Formula & Space group & System & Functional & VBM depth below vacuum [eV] & experimental value \\
\hline
Al$_{3}$BP$_{4}$ & - & isolated sheet & DFT (r2SCAN) & 5.49 & - \\
Hf$_{2}$ZrSe$_{6}$ & - & isolated sheet & DFT (PBEsol) & 5.48 & - \\
H$_{2}$P$_{2}$ZrO$_{6}$ & P$\bar{3}$m1 & isolated sheet, N = 2 layers & DFT-LDA & 6.75 & - \\
GaAl2AsSb2 & Imm2 & (010) surface, 12.7 Å film & DFT (r2SCAN) & 5.01 & - \\
GaN & - & (110) film, about 11 Å thick, with Al for the outermost Ga & MS2 & 5.55 & - \\
WMoSe4 & Pmma & sheet, 1 layer & DFT (r2SCAN) & 5.39 & - \\
zincblende indium monophosphide & - & (110) facet, d$_{slab}$ = 8.4 Å & DFT (PBE) & 5.25 & ionisation energy = 5.69 eV ((110) face, photoelectric threshold) \\
double perovskite barium yttrium niobate & - & (110) facet, d$_{slab}$ = 11.9 Å & HSE06@PBE & 6.39 & - \\
bismuth oxyselenide (Bi$_{2}$O$_{2}$Se) & I4/mmm & (101) facet, d$_{slab}$ = 11.2 Å & HSEsol & 5.18 & Bi2O2Se (I4/mmm): ionisation energy = 5.1 eV (n-type, valence band level) \\
rutile hafnium(IV) oxide & - & (001) facet, d$_{slab}$ = 4.8 Å & HSE06@PBE & 5.98 & - \\
InGa$_{2}$AlP$_{4}$ & Cm & (010) facet, d$_{slab}$ = 4.0 Å & PBE+D3(BJ) & 5.71 & - \\
Zn$_{2}$HfSnO$_{6}$ & P2$_{1}$/c & (010) facet, d$_{slab}$ = 10.7 Å & DFT (PBEsol) & 6.36 & - \\